{"formula": "cubic perovskite calcium zirconate", "lab value": "CaZrO3 (Pnma): formation enthalpy -1767 kJ/mol (298 K, Kubaschewski's thermochemical tables)", "xc": "r²SCAN+rVV10", "E_f [eV per atom]": -3.4}
{"formula": "perovskite potassium magnesium fluoride", "sg": "Pm-3m", "lab value": "a = 3.97 Å (cubic perovskite)", "xc": "r²SCAN+D4", "a [Å]": 3.973}
{"formula": "TaCl3 (tantalum trichloride)", "sg": "C2/m", "xc": "HSE06+D3", "calculated minimum direct band gap [eV]": 1.36}
{"formula": "PbFCl-type bismuth oxybromide", "case": "r2SCAN+rVV10 optimized structure", "lab value": "band gap 2.63 eV (undoped, solvothermal microspheres)", "xc": "PBE0", "calculated VBM–CBM gap [eV]": 3.7}
{"formula": "MgIn2S4", "sg": "Imma", "xc": "BLYP", "modulus of elasticity in shear (isotropic) [GPa]": 25.2, "Young's modulus (isotropic average) [GPa]": 65.8, "Poisson coefficient ν in the isotropic approximation": 0.306}
{"formula": "NaBa2Cu3S5", "sg": "C2/m", "xc": "B3LYP", "a [Å]": 16.909, "lattice parameter b [Å]": 5.660, "c [Å]": 10.585, "beta [°]": 98.46}
{"formula": "Tl2Cu2SnS4", "sg": "Ibam", "xc": "r²SCAN+rVV10, corrected for spin-orbit coupling", "E_f [eV per atom]": -0.4}
{"formula": "Pt (platinum)", "lab value": "a = 3.923 Å (fcc, 298 K, X-ray diffraction)", "xc": "vdW-DF-cx", "a [Å]": 3.927}
{"formula": "claudetite (arsenic trioxide)", "sg": "P21/c", "lab value": "band gap 4.0 eV (monoclinic)", "xc": "HSE06 hybrid DFT", "calculated VBM–CBM gap [eV]": 5.4}
{"formula": "W5B21", "sg": "P63/m", "xc": "r²SCAN+D3", "volume per atom [Å³ per atom]": 8}
{"formula": "AlI3 (aluminum iodide)", "sg": "P21/c", "lab value": "volume 41.17 Å³/atom (diffraction)", "xc": "optB88-vdW", "volume per atom [Å³ per atom]": 41}
{"formula": "V6O13 (hexavanadium tridecaoxide)", "sg": "C2/m", "lab value": "volume 11.49 Å³/atom (diffraction)", "xc": "DFT (PBE)", "volume per atom [Å³ per atom]": 12}